DFT results

* NiAs-type AlAs (P63/mmc): HSE volume 18.0 Å³/atom; vs lab value: AlAs (F-43m): volume = 22.67 Å³/atom (diffraction)
* perovskite BaSnO₃: HISS volume 13.8 Å³/atom; vs lab value: volume = 13.87 Å³/atom (diffraction)
* CaPt₂BiSb (P2₁/m, no. 11): PET-MAD-S 1.6 (machine-learned potential) volume 23.8 Å³/atom
* Ti₂NbMo₃ (C2/m, no. 12): PET-MAD-S 1.6 (machine-learned potential) volume 16.4 Å³/atom